compound  space group  case  expt.  method  remark  result
CoRu$_3$Ge$_2$Si$_2$  #6  -  -  PBEsol  -  theoretical E$_{gap}$ 0.00 eV
FeCo2Mn2  I4/mmm  -  -  PBE  -  N(E) within ~0.2 eV of E$_F$ 1.433 states/eV per atom; electron spin polarization in an energy window around E$_F$ 10.68 %; maximum atom-resolved spin moment 2.367 μ_B
Fe$_3$Co$_2$  #69  (001) biaxial strain, ε$_∥$ = +2.25%, ε$_⊥$ = 0  -  PBEsol  -  net magnetic moment μ 2.20 Bohr magnetons per atom
Sn$_7$Ge  #8  -  -  MACE-MPA-0 (machine-learned potential)  -  Debye temperature Θ$_D$ from the average sound velocity 174.5 K
ScTaFe$_3$Pt$_3$  #115  (001) biaxial strain, ε = -1%  -  AM05  -  net magnetic moment μ 0.71 Bohr magnetons per atom
LuTaO$_4$ (lutetium tantalate)  #115  at p = 4.5 GPa  LuTaO4 (P2/c) at ambient pressure: volume 11.92 Å³/atom (diffraction)  optB88-vdW  -  volume 11.0 A^3/atom
BaSrHf2O6  Amm2  -  -  PW91  -  electron band mass 0.46 mₑ
Na$_2$Zn$_2$O$_3$  #14  (100) biaxial strain, ε = -2.4%  unstrained Na2Zn2O3 (P21/c): volume 12.91 Å³/atom (diffraction)  r2SCAN  -  volume 12.4 A^3/atom
Ba$_2$SnTiO$_6$  #38  -  -  PET-OMat-S (machine-learned potential)  -  volume 14.2 A^3/atom
α-NaH$_2$N  -  +4.5% uniaxial deformation along [001]  -  PBE  -  theoretical minimum vertical band gap 2.044 eV
SnSi$_3$O$_8$  #5  -  -  rigid-ion Morse (force field)  -  volume 14.8 A^3/atom
stannite copper manganese tin sulfide  #121  -0.75% uniaxial deformation along [100]  -  PBE  doubtful  mean lateral strain ε$_{lat}$ 0.291 %
HfVSi$_2$  #47  -  -  PBE  -  transverse elastic wave velocity in the polycrystal 2.712 km s⁻¹; Debye temperature Θ$_D$ from the average sound velocity 363.9 K
SnZnO2  Pm  at 8 GPa  -  PBE+D3(BJ)  -  volume 13.4 A^3/atom
ScB$_2$N$_3$  #38  -  -  r²SCAN+rVV10  doubtful: it includes the strain energy of another functional's geometry  E$_f$ -0.97 eV atom⁻¹
B$_2$S$_2$Te  #109  -  -  PBE  -  bulk modulus 67 GPa
GaAl$_3$N$_4$  #215  at p = 16 GPa  -  CHGNet 0.3.0 (machine-learned potential)  -  volume 10.1 A^3/atom
InAl$_3$O$_6$  #146  -  -  vdW-DF  -  hole effective mass (harmonic mean over directions) 2.496 mₑ
HfZr$_2$TiO$_8$  #82  (001) biaxial strain, ε = +2%  -  PBEsol  -  volume 11.1 A^3/atom
CdSn2O5  Cmcm  -1.5% biaxial strain in the (001) plane  -  PET-OMat-S (machine-learned potential)  -  ΔE vs. the undeformed cell 4.795 meV atom⁻¹; average in-plane normal stress (+ tensile, − compressive) -3.518 GPa
wurtzite InN  P63mc  -  volume 15.39 Å³/atom (diffraction)  SevenNet-l3i5 (machine-learned potential)  -  volume 16.1 A^3/atom
Ge3Si  R3m  -  -  SevenNet-0 (machine-learned potential)  -  lowest ω$_{opt}$(Γ) (< 0 if imaginary) 73.34 cm^-1
B2 nickel monoaluminide  #221  -  Poisson's ratio 0.31 (CsCl type (B2))  optB88-vdW  -  ν$_H$ 0.303; longitudinal wave velocity of the polycrystalline aggregate 6.569 km s⁻¹; transverse elastic wave velocity in the polycrystal 3.492 km s⁻¹; Debye temperature Θ$_D$ from the average sound velocity 503.6 K
PbZnSeTe  P3m1  -  -  PET-OMAD-S (machine-learned potential)  -  elastic stiffness c11 57.13 GPa; elastic stiffness c12 22.01 GPa; elastic stiffness c13 14.09 GPa; elastic stiffness c33 43.03 GPa; elastic stiffness c44 -12.03 GPa
Si3GeP4SeO  P1  -  -  PBEsol  -  electron band mass 0.31 mₑ
MgCuP  #189  -  -  PET-OMat-S (machine-learned potential)  -  bulk modulus 95 GPa
KLuS$_2$ (potassium lutetium sulfide)  #166  (10$\bar{1}$0) biaxial strain, ε = +3%  unstrained KLuS2 (R-3m): highest zone-centre phonon 287 cm⁻¹ (single crystal, 300 K, Raman)  PBEsol  without LO-TO splitting  maximum zone-center phonon frequency (no LO-TO splitting) 272 cm^-1
BaSnBr4  P4/nmm  -  -  rVV10  -  mass per unit volume 4.809 g/cc; mean nearest-neighbour (NN) spacing 3.022 Å; length of lattice vector a 5.704 Å; c-axis length 12.22 Å; Ba-site bond length averaged over the 13 nearest neighbours 3.750 Å
NiFe  Pm-3m  -  NiFe (P4/mmm): volume 11.49 Å³/atom (diffraction)  SevenNet-l3i5 (machine-learned potential)  -  volume 11.3 A^3/atom
La3Sc  Imm2  +1.2% uniaxial strain along [010]  -  MACE-MPA-0 (machine-learned potential)  -  volume 34.0 A^3/atom
Cu$_2$TeSe  #156  -  -  PBEsol  -  E$_f$ -0.04 eV atom⁻¹
NbPSe  Immm  +3% uniaxial strain along [010], other dimensions held  -  PBEsol  -  mean nearest-neighbour (NN) spacing 2.571 Å; minimum first-shell coordination distance d$_{min}$ of P 2.396 Å; longest P bond length in the first coordination shell 2.585 Å